First-principles data

Crystal	Symmetry	Case	Theory	Remark	Result	experiment
PtTe2	P-3m1	-	rev-vdW-DF2	-	E_f -0.38 eV per atom	formation enthalpy -14 kcal/mol, or -0.202 eV/atom (298 K)
yttrium gallium oxide (YGaO₃)	R3c	-	LDA	doubtful: it includes the strain energy of another functional's geometry	E_f -3.04 eV per atom	-
cesium silver rhodium chloride (Cs₂AgRhCl₆)	Fm3̄m	-	M05	-	calculated min. direct gap 3.212 eV; median energy of optical excitations 10.31 eV	-
indium nickel arsenide (In₂Ni₃As)	R3̄m	-	HSE06	-	calculated E_gap 0.00 eV	-
ScNb3C2P2	P3m1	+1% uniaxial strain along [1-100]	r2SCAN	-	density of states within about 0.2 eV of the Fermi energy 0.218 states/eV per atom; strain energy per atom 1.208 meV per atom; uniaxial stress σ (positive in tension) 2.784 GPa	-
molybdenum cobalt iridium germanide (MoCoIrGe)	F4̄3m	-	r2SCAN	-	E_f 0.03 eV per atom	-
sodium lithium rhodium hydride (Na₂LiRhH₆)	P3̄m1	-	LDA	-	compression modulus 21 GPa	-
intermetallic Fe₃Co₂	I4/mmm	-	r2SCAN+rVV10	-	calculated E_gap 0.00 eV	-
hafnium cobalt nickel silicide (Hf₃CoNi₂Si₃)	P3m1	uniaxial strain ∥ [0001]: +1.5%	r2SCAN	-	volume 16.2 Å³/atom	-
UAsTe	I4/mmm	-	MVS	-	net magnetic moment μ 0.77 μB/atom	saturation moment per atom 0.43 μB (magnetization)
C₈H₆F₃NO	P1̄	external pressure of 1.5 GPa	HSE06+D3(BJ)	-	frequency of the lowest Γ-point optical mode (negative values denote imaginary frequencies) 47.98 cm⁻¹	-
Ca6Cd2N	Fm-3m	-1% biaxial strain in the (111) plane	MACE-MPA-0 (machine-learned potential)	-	volume 28.4 Å³/atom	-